Simulation summary

| formula | symmetry | case | method | remark | result | expt. |
|---|---|---|---|---|---|---|
| S2Se4W3 | - | nanosheet | DFT-LDA | doubtful: the cell and its end members may not have kept one structure | energy of mixing from WSe2 and WS2 as such sheets -2.179 meV/atom | - |
| Mn3GaN | Pm-3m | - | DFT-LDA | - | lattice constant a 3.689 Å; density 8.221 g/cm³; mean distance to the nearest neighbour 1.997 Å; mean distance from Ga to its 12 nearest neighbours 2.608 Å | a = 3.888 Å (295 K) |
| ordered Zr0.5Ti0.5Te2 | P2/m, #10 | - | PBE+D3(BJ) | doubtful | density of states within about 0.2 eV of the Fermi level 0.347 states/eV per atom | - |
| AgAu4 | R-3m, #166 | - | PET-OMat-S (machine-learned potential) | - | volume 17.9 Å³/atom | - |
| LaNbO8Si2 | I-4m2, #119 | (100) facet, slab thickness = 10.3 Å | MACE-MPA-0 (machine-learned potential) | - | surface energy 0.39 J/m2 | - |
| TlTaS3 | Pnma | (010) surface, 5.3 Å film | PET-OMat-S (machine-learned potential) | - | surface energy 0.27 J/m2 | - |
| ordered Cd0.5Zn0.5S | P3m1, #156 | (11-20) facet, slab thickness = 7.9 Å | DFT (PBEsol) | - | electron affinity 4.01 eV | - |
| AlGaO3 | R-3, #148 | (0001) facet, slab thickness = 13.4 Å | DFT (PBEsol) | - | ionization potential 6.54 eV | - |
| Al2As2GaInSb2 | Pm, #6 | Al-site Sn (Sn_Al) (next to 3 As and 1 Sb), +1.2% biaxial strain in the (001) plane (indexed on the ordered cell), 1 in 8 | DFT (PBE) | - | calculated gap between filled and empty levels 0.000 eV | - |
| titanium nitride | - | (001) facet, slab thickness = 10.5 Å | DFT (PBEsol) | - | surface energy 1.50 J/m2 | - |
| B2 MnPd | Pm-3m, #221 | (110) facet, slab thickness = 17.4 Å | DFT (PBEsol) | not the ground state | mean distance to the nearest neighbour 2.634 Å; distance between the film's outermost nuclei 15.28 Å; shortest distance between two atoms 2.571 Å | - |
| W2S3Se | P3m1 | As substituting for Se, 1 in 4 | rev-vdW-DF2 | - | lattice constant a 3.204 Å; lattice constant c 12.51 Å; mean distance from the doped site to its 3 nearest neighbours 2.567 Å; change in volume per atom -0.353 % | - |
| AsB2N | Pm, #6 | - | r2SCAN meta-GGA | - | density of states within about 0.4 eV of the Fermi level 0.111 states/eV per atom | - |
| lithium zinc nitride | F-43m, #216 | (110) facet, slab thickness = 5.2 Å | HSE06@PBE | - | calculated band gap 1.54 eV | bulk LiZnN (F-43m): band gap 1.98 eV (photoacoustic spectroscopy) |
| AlAs2Ga3Sb2 | Pmm2, #25 | - | r2SCAN meta-GGA | - | calculated widest gap near the Fermi level 0.578 eV; calculated gap between filled and empty levels 0.578 eV | - |
| δ-tungsten mononitride | P-6m2, #187 | - | r2SCAN meta-GGA | - | volume 10.2 Å³/atom | volume 10.23 Å³/atom (diffraction) |
| zinc blende BiTl | - | (110) facet, slab thickness = 14.5 Å | DFT (PBEsol) | - | work function 4.22 eV | - |
| HfS2Se2Sn | Pm, #6 | - | PET-OMAD-S+D3(BJ) (machine-learned potential) | without LO-TO splitting | highest zone-center phonon 315 cm-1 | - |
| cubic barium stannate | - | - | DFT (PBE) | - | formation energy -2.17 eV/atom | - |
| BaCuF4 | Cmc2_1, #36 | neutral vacant F site (Va_F) (site 3 of 4), 24-atom supercell, referenced to the pure elements | SevenNet-0 (machine-learned potential) | - | formation energy 2.52 eV | - |
| BiLaO6ScTi | Pm, #6 | - | DFT (PBEsol) | doubtful | density of states within about 0.4 eV of the Fermi level 0.045 states/eV per atom | - |
| AsGa2In2P3 | R3m, #160 | - | r2SCANh | - | calculated widest gap near the Fermi level 0.782 eV; calculated gap between filled and empty levels 0.782 eV | - |
| In4Li5 | - | thin film exposing the (0001) face, film thickness ~9 Å, {111}-oriented with respect to the parent cubic axes, Zn in place of the outermost Li | DFT-LDA | - | work function 4.57 eV | - |
| CNTi4 | Cmmm, #65 | Ti-site W (W_Ti) (next to 2 C and 1 N), sublattice concentration 1/16 | DFT (PBEsol) | - | density of states within about 0.4 eV of the Fermi level 0.530 states/eV per atom | - |